DFT results

According to DFT (r2SCAN), Ni4AlSi3(21-31) surface (space group R3) (non-spin-polarized) has a surface energy of 1.4 J/m2.
At the an optimally tuned hybrid (PBE-based) level, AgAuO2 (space group P21/c) shows a tuned share of exact exchange at short range of 38.0 % and a spread of the Wannier function that it's tuned on of 0.86 Å².
According to hybrid DFT (HSE06), kesterite Ag2ZnSnTe4 has a calculated least direct gap of 0.90 eV, a calculated band gap with spin-orbit coupling of 0.67 eV, a density of 5.83 g/cm³ and an energy above competing phases of -13 meV/atom.
At the DFT (r2SCAN) level, Zr4PdGa (space group I422) shows a resistivity at 300 K of 104 μΩ cm.
At the r²SCANh level, BaSrAuN (space group Cmcm) shows a magnetic moment of 0.0 μB/atom.
At the r²SCAN+rVV10 level, Na10CaSn12 (space group I-43m) shows a volume of 30 Å³/atom. Experiment gives it a volume of 30.42 Å³/atom (293 K, diffraction).
According to strained cells' levels (r²SCAN, without spin-orbit coupling), Sc2SeS2 (space group Immm) has a holes' deformation potential of 2.2 eV.
At the DFT (r2SCAN) level, Cu4CdZnSn2S8 (space group P-42m) shows a density of 4.69 g/cm³, an energy above competing phases of 10 meV/atom and a cohesive energy of 3.56 eV/atom.
At the a calculation of effective masses (r²SCAN on HSE06's structure, without spin-orbit coupling) level, ordered ZnTe0.875S0.125 (space group F-43m) shows a holes' distance to the next band at their edge of 0.00 eV.
According to DFT (r2SCAN), BaSi7P10 (space group P1) has an electronic permittivity by r2SCAN of 10.01.
According to phonons alone in r²SCAN, at 300 K, Hf3CSb (space group Cmcm) has a mean free path of electrons at 300 K in r2SCAN of 5.8 nm.
At the Boltzmann equation in r²SCAN, with Bi's mass set to 27 level, Bi2Al4O9 (space group Pbam) (temperature: 300, mass of: Bi, mass: 27.0) shows a share of the lattice thermal conductivity that is tunnelling between modes at 300 K by the Boltzmann equation in r2SCAN, with one element's mass changed of 6.14 %, a share of the heat-carrying phonons' scattering that is by four-phonon collisions at 300 K by the Boltzmann equation in r2SCAN, with one element's mass changed of 5.4 %, a free path beyond which half of the heat is carried at 300 K by the Boltzmann equation in r2SCAN, with one element's mass changed of 66.6 nm, a lattice thermal conductivity along a at 300 K by the Boltzmann equation in r2SCAN, with one element's mass changed of 9.34 W/(m K), a lattice thermal conductivity along b at 300 K by the Boltzmann equation in r2SCAN, with one element's mass changed of 11.64 W/(m K) and a lattice thermal conductivity along c at 300 K by the Boltzmann equation in r2SCAN, with one element's mass changed of 13.19 W/(m K).
According to r²SCAN+rVV10, HfZr5N3 (space group Cmmm) has a formation energy of -1.4 eV/atom.
At the DD-r²SCANH with spin-orbit coupling level, Mg3MoO6 (space group R3) shows an excess of the least direct gap over the band gap by DD-r2SCANH of 0.15 eV.
At the DFT (r2SCAN) level, Pr3GaSe2 (space group Immm) shows a density of 6.40 g/cm³, an energy above competing phases of 13 meV/atom and a states at Fermi level of 0.25 per eV per atom.
At the HSE06+D3 level, 1T-platinum diselenide (space group P-3m1) shows a volume of 19 Å³/atom. Measurements on it find a volume of 20.18 Å³/atom (diffraction).
At the DFT (r2SCAN) level, Rb4TiO4 (space group P-1) shows a bulk modulus of 35 GPa.
According to DFT (r2SCAN), TaNi3Pt4 (space group I4/mmm) has a volume of 14 Å³/atom.
According to vdW-DF-cx, Hf2CuAl3 (space group R-3m) has a density of 8.50 g/cm³, an energy above competing phases of -22 meV/atom and a states at Fermi level of 0.83 per eV per atom.
According to r²SCAN's bands fitted to HSE06's (with spin-orbit coupling), ZnBe3Se4 (space group P-43m) has a band gap of the bands used, in HSE06 with spin-orbit coupling of 3.39 eV.
At the r²SCAN+DMFT at 600 K level, CrTi4N5 (space group I4/m) (double counting: following, bands: r2scan, kelvin: 600) shows a resistivity's change with a tenth of the assumed scattering rate of 66 %.
At the r²SCAN+rVV10 level, CsRh2As2 (space group I4/mmm) shows a shear modulus of 38 GPa and a Young's modulus of 93 GPa.
According to DFT (r2SCAN), CdIn4P4Se (space group R3m) has a lattice thermal conductivity in its best direction at 300 K by the Boltzmann equation in r2SCAN of 16.08 W/(m K).
At the r²SCAN's bands fitted to HSE06's (with spin-orbit coupling) level, Cu3TaTe2Se2 (space group Cmm2) (temperature: 600, bands: hse06, doping: 19) shows a band gap of the bands used, in HSE06 with spin-orbit coupling, negative for an overlap of 1.73 eV.